Simulation summary

According to vdW-DF2, orthorhombic lead hafnate (space group Pbam) has a lattice constant a of 5.993 Å, a lattice constant b of 11.979 Å and a lattice constant c of 8.392 Å. Experimentally, PbHfO3 (Pbam) has a = 5.84, b = 11.706, c = 8.175 Å (powder neutron diffraction, on the paper's own axes).
At the HSEsol level, hexagonal Pd2Ge shows a lattice constant a of 6.634 Å and a lattice constant c of 3.419 Å. Experimentally, it has a = 6.712, c = 3.408 Å (Fe2P type).
At the optB86b-vdW level, Pb4FeSb6S14 (space group P21/c) shows a lattice constant a of 3.887 Å, a lattice constant b of 19.174 Å, a lattice constant c of 15.633 Å and a cell angle β of 90.51 degrees.
According to r²SCAN+D4, monoclinic Ca1 Cu1 O7 P2 (space group P2_1/c) has a lattice constant a of 5.209 Å, a lattice constant b of 8.007 Å, a lattice constant c of 13.195 Å and a cell angle β of 111.97 degrees.
At the optB88-vdW level, ferroelectric lithium niobate shows a lattice constant a of 5.157 Å and a lattice constant c of 13.938 Å. In experiments on it, a = 5.15 Å (trigonal, 298 K).
According to AM05, B19 TiPd has a lattice constant a of 4.525 Å, a lattice constant b of 2.754 Å and a lattice constant c of 4.834 Å. Experimentally, TiPd (Pmma) has a = 4.56 Å (powder, X-ray diffraction, on the paper's own axes).
According to vdW-DF3-opt2, beta-gallium(II) sulfide (space group P6_3/mmc) has a lattice constant a of 3.604 Å and a lattice constant c of 15.479 Å. Experimentally, GaS (P63/mmc) has a = 3.586 Å (GaS type).
According to r²SCAN+D4, B1 rubidium fluoride has a lattice constant a of 5.623 Å. As measured, it has a = 5.66 Å (rock-salt).
According to vdW-DF-cx, cubic praseodymium arsenide (space group Fm-3m) has a lattice constant a of 6.017 Å. Measurements on it find a = 6 Å (NaCl type (B1)).
At the HSEsol level, tetragonal diiron arsenide (space group P4/nmm) shows a lattice constant a of 3.694 Å and a lattice constant c of 6.040 Å. In experiments on it, a = 3.634, c = 5.985 Å (Cu2Sb type).
At the MS2 level, B2 TiFe shows a lattice constant a of 2.938 Å. Experimentally, it has a = 2.977 Å (CsCl structure, 298 K).
According to r²SCAN+D3, antifluorite Na2Se (space group Fm-3m) has a lattice constant a of 6.719 Å. Experiment gives Na2Se (Fm-3m) a = 6.823 Å (antifluorite).